Calculated properties

Q: What does r2SCAN+rVV10 give for SrZrSi2O7 (space group P21/c, #14)?
A: The shear modulus G is 54 GPa and the Young's modulus E is 138 GPa.

Q: What does r2SCAN give for a (01-18)-oriented surface of ScMg3Rh4 (space group R-3m, #166)?
A: The surface energy is 1.75 J/m^2.

Q: What does Meep, on r2SCAN+rVV10 give for Pr3Sb2Te (space group Immm)?
A: The ER of the wire-grid polarizer (WGP) at 248 nm is 33.5 dB and the pass-axis transmittance of the wire grid at 248 nm is 44 %.

Q: What does the bands' velocities (r2SCAN, with PBEsol's spin-orbit correction) give for Ba3LaAu4 (space group P4/mmm, #123)?
A: The r2SCAN plasma frequency is 3.81 eV.

Task: estimate the r2SCAN+U, with HSE06's ε∞ result for Li2NiMn(PO4)2 (space group Pmc21).
Answer: maximum zone-center phonon frequency with LO-TO splitting 1172 cm⁻¹ and zero-frequency birefringence 0.159

Task: estimate the r2SCAN+rVV10 result for CdGaSbSe (space group R3m, #160).
Answer: calculated density 5.59 g/cc and E_coh per atom 2.92 eV/atom

Q: What does r2SCAN give for La2PtSi2 (space group C2/m, #12) (remark: the magnetic order is undecided)?
A: The maximum atomic magnetic moment μ_max is 0.09 Bohr magnetons, the magnetization is 0.03 T and the absolute spin polarisation at the Fermi level is 48 %.

Task: estimate the r2SCAN+D4, for the best-conducting or the mean polarisation result for Zr3Se (space group P42/n, #86) (remark: above a zero of ε1 at 1.00 eV that is too damped to count).
Answer: energy of the first plasmon for the polarisation of highest conductivity or averaged over polarisations 18.66 eV

Task: estimate the r2SCAN result for CaCu4P3 (space group P4/mmm, #123).
Answer: enthalpy of formation -0.48 eV/atom

Task: estimate the r2SCAN result for Ni3ZnB2 (space group C2/m, #12).
Answer: mean atomic volume 9.2 Å3/atom
In the lab, it shows a volume of 9.49 Å³/atom (293 K, diffraction).

Q: What does r2SCAN give for B2 ScRh?
A: The shear modulus G is 65 GPa and the Young's modulus E is 171 GPa.

Task: estimate the Boltzmann equation in PET-MAD, on a structure that the potential relaxed and DFT didn't result for CaBi2Se4 (space group R-3m, #166) (temperature: 300).
Answer: mean lattice thermal conductivity κL at 300 K (BTE, machine learning potential) 2.28 W/(m K), κph at 300 K along the most thermally conductive direction, from the BTE using a machine learning potential (MLP) 3.11 W/(m K), lattice thermal conductivity along the least conductive direction at 300 K (BTE, machine-learned potential) 0.64 W/(m K), κL,max/κL,min at 300 K (MLIP, BTE) 4.83, Tr(κL)/3 of the isotope-pure crystal at 300 K from the phonon Boltzmann equation with an ML interatomic potential 2.30 W/(m K) and mean ratio of phonon linewidth to phonon frequency at 300 K from the Boltzmann equation with MLIP force constants 2.70 %

Q: What does r2SCAN give for Ca3Cu8Sn4 (space group P63mc, #186)?
A: The enthalpy of formation is -0.31 eV/atom.

Task: estimate the Boltzmann equation in r2SCAN, with Sr's mass set to 18.4 result for β-strontium orthosilicate (temperature: 300, mass of: Sr, mass: 18.4).
Answer: Tr(κph)/3 at T = 300 K from the phonon Boltzmann equation at the r2SCAN level, with one atomic species assigned a different mass 2.86 W/(m K), maximum directional κL at 300 K from the r2SCAN phonon Boltzmann transport equation with one element's mass modified 3.66 W/(m K), lowest directional κL at 300 K (r2SCAN, phonon BTE, mass of one element altered) 2.41 W/(m K), lattice thermal conductivity anisotropy κ_max/κ_min at 300 K with one element's mass changed (BTE, r2SCAN) 1.52, isotopically pure average lattice thermal conductivity at 300 K (r2SCAN, BTE, one element's mass changed) 2.86 W/(m K) and mean fractional linewidth ⟨Γ/ω⟩ at T = 300 K from the phonon BTE (r2SCAN, one element assigned a different mass) 3.54 %

Task: estimate the r2SCAN result for ZrRh (space group Cmcm, #63).
Answer: shear modulus G 55 GPa and Young's modulus E 150 GPa

Task: estimate the r2SCAN result for a (12-35)-oriented surface of Fe4Zn (space group R-3m, #166).
Answer: workfunction 4.10 eV